First-principles data

Compound & Symmetry & Case & Functional & Remark & Atomic volume [A^3/atom] & measured \\
\hline
CdHgMg4Se8Zn2 & Pm & - & PET-MAD-S 1.6 (machine-learned potential) & - & 26.1 & - \\
Ge2PbS3 & P-3m1 & - & B3LYP & - & 23.4 & - \\
CuGe2PdSr & I-4m2 & - & DFT (r2SCAN) & - & 19.2 & - \\
Br6In2KSc & R3 & R3 configuration, 100% heteroatomic pairs & DFT (r2SCAN) & - & 35.7 & - \\
Ga2MgTe4 & I422 & - & DFT (PBEsol) & - & 28.4 & - \\
Y2NiPdAs2 & Pmc21 & +0.8% uniaxial strain along [010] & DFT (r2SCAN) & - & 19.2 & - \\
Co5MoRuW & C2 & - & hybrid DFT (HSE06) & - & 11.5 & - \\
Ag7Al & Fm-3m & - & r2SCAN+SOC & - & 17.0 & - \\
C30H16N9 & P-1 & - & BEEF-vdW & - & 12.5 & volume 11.43 Å³/atom (100 K, diffraction) \\
In3O2Sr7 & Cmmm & uniaxial [100] strain of +1% & DFT (r2SCAN) & - & 28.8 & - \\
BaO4Tl2 & Cmcm & - & DFT (PBEsol) & - & 15.5 & - \\
Ga3In3P2Sb4 & Cm & -1.5% (001) biaxial strain & DFT (PBEsol) & - & 27.7 & - \\
Mo3GaC2 & P63/mmc & - & DFT (PBEsol) & - & 12.1 & - \\
Fe3LaO9Sr2 & P-3m1 & +0.5% (0001) biaxial strain & DFT (r2SCAN) & - & 11.5 & - \\
FeMnNi3 & Cmcm & at p = 5 GPa & MEAM (force field) & doubtful: it relaxed to a cell whose proportions differ from the given one's by over 8% & 11.2 & - \\
Li8Pd & I4/mmm & - & DFT (PBEsol) & - & 17.1 & - \\